Crystal; Space group; System; Theory; V/N [Å3/atom]; experimental value
NbW₃; Immm, no. 71; P = 2 GPa; SevenNet-0 (machine-learned potential); 16.5; -
Ba₂Ag₂Al; Immm, no. 71; -; PET-OMAD-S (machine-learned potential); 29.2; -
NaCrTiS4; Cm; at 2.5 GPa; DFT-r2SCAN; 19.3; -
W₃Rh₅; Amm2, no. 38; P = 1.5 GPa; PET-OMat-S (machine-learned potential); 14.6; -
Hg₂Zn₂S₃Se; R3m, no. 160; -; DFT-HSE06; 23.7; -
Cs₂TlGaSe₆; Cm, no. 8; -; DFT-HSE06; 35.9; -
TiAlMoNi; Cmm2, no. 35; -; HISS; 13.9; -
SiC; I212121; +1% biaxial strain in the (001) plane; vdW-DF3-opt2; 11.2; unstrained SiC (R3m): volume = 10.33 Å³/atom (diffraction)
hexagonal close-packed iridium; -; -; PBEsol+SOC; 14.1; Ir (Fm-3m): volume = 14.15 Å³/atom (diffraction)
TiMoAgAl; Pmmm, no. 47; -; DFT-r2SCAN; 15.6; -
GaS; R-3m; -; DFT (LDA); 20.8; GaS (P63/mmc): volume = 21.57 Å³/atom (diffraction)
Hf₄Ta₃WSi₄; I4̄2m, no. 121; -; DFT-r2SCAN; 17.4; -
Pd₃Te₂; R32, no. 155; -; DFT-r2SCAN; 21.5; -
TaNiCo₄; F4̄3m, no. 216; -; PET-OMat-S (machine-learned potential); 12.0; -
TiP-type zirconium monoarsenide; -; initial space group P63/mmc; SevenNet-0 (machine-learned potential); 20.7; volume = 20.16 Å³/atom (diffraction)
ScTiIr; P6̄2m, no. 189; -; DFT-r2SCAN; 18.1; -
Y₄AlGaSi₄; C2/m, no. 12; -; DFT-PBEsol; 19.9; -
NbP₂ (niobium diphosphide); C2/m, no. 12; +1% equibiaxial strain in (001); HSEsol; 15.7; -
Rb₅AuI₄; I4/mmm, no. 139; -; DFT-PBEsol; 47.2; -
TaAu; Pmma, no. 51; -; DFT-PBEsol; 16.9; -
Cd2HgZnSeS3; Pmm2; -; Stillinger-Weber (force field); 24.4; -
PdSe2; Pa-3; +2.25% biaxial strain in the (001) plane; optB86b-vdW; 20.5; unstrained PdSe2 (Pbca): volume = 21.20 Å³/atom (diffraction)
YZrAs; P4/nmm, no. 129; -; SCAN; 22.3; -
MgPb2SnS4; P2/m; -; PET-OMat-S (machine-learned potential); 24.3; -